formula & symmetry & theory & cell volume per atom [Å3/atom] & experimental value \\
\hline
cubic GeTe & No. 225 & LAK & 28.5 & volume 27.16 Å³/atom (diffraction) \\